First-principles data

Formula  Space group  Functional  Volume [Å^3/atom]  experiment
EuSi₂  P6/mmm  r²SCAN  20.4  volume = 21.24 Å³/atom (diffraction)
KAu2Sb  P4/nmm  r2SCAN+rVV10  28.1  -
CsCuZrSe₃  Cmcm  r²SCAN  27.1  volume = 26.32 Å³/atom (153 K, diffraction)
RbMo₃Te₃  P6₃/m  r²SCAN  28.7  -
BaBeSi2Te6  P1  GGA-PBEsol  30.5  -
CaCO₃  P2₁/m  GGA-PBE  12.1  CaCO3 (R-3c): volume = 12.14 Å³/atom (diffraction)
Sr2Cd3I10  R-3m  HSE06+D3  37.2  -
MnNiPdZn₂  P2/m  r²SCAN  13.2  -
Mo₆Mn₆P₇  P6̄  r²SCAN  13.7  -
Os₂ZrSi  Fm3̄m  r2SCAN+rVV10  14.9  -
HgIr₂S₄  Fd3̄m  r²SCAN  19.2  -
Tl₂CuMnFeTe₄  P4₂22  r2SCAN+rVV10  28.3  -
kappa-Ga₂O₃  -  r²SCAN  10.2  Ga2O3 (C2/m): volume = 10.44 Å³/atom (273 K, diffraction)
BeCl₂  I4̄2d  r2SCAN+U  20.9  BeCl2 (Ibam): volume = 22.58 Å³/atom (diffraction)
K2HgF2  P4/nmm  r²SCAN  22.1  -
rhombohedral FeF3  R-3c  PBE+U  14.2  volume = 12.98 Å³/atom (diffraction)
KNaGa₂H₆  P3̄1c  r²SCAN  16.4  -
Na2LiAsS4  I-42m  HSE  22.8  -
γ-MnO₂  C2/m  r2SCAN+U  9.7  volume = 9.73 Å³/atom (diffraction)
KPrTe2  R-3m  GGA-PBE  38.7  volume = 37.21 Å³/atom (diffraction)
LuPdP  Pnma  r²SCAN  17.0  -
Cu2MnTaO6  C2/m  r²SCAN  10.1  -
CaMnF₅  C2/c  GGA-PBE  15.8  CaMnF5 (P2/c): volume = 14.28 Å³/atom (293 K, diffraction)
CaYFeH₅  Imm2  r²SCAN  10.3  -
Th₃UO₈  R3̄m  r²SCAN  14.4  -
BaB₂O₃F₂  P3  GGA-PBE  12.2  -
NbB  P6₃/mmc  r²SCAN  11.9  NbB (Cmcm): volume = 11.39 Å³/atom (diffraction)
Rh₂Se₃  Pbcn  r²SCAN  18.3  -
RbS  P3121  r2SCAN+rVV10  35.1  RbS (R-3m): volume = 39.38 Å³/atom (diffraction)
cubic TiSnO₃  Pm3̄m  r2SCAN+rVV10  11.9  -
NdBi₂O₄I  P4/mmm  GGA-PBE  19.8  volume = 18.84 Å³/atom (diffraction)
PSCl₃  R3m  r2SCAN+D4  29.5  -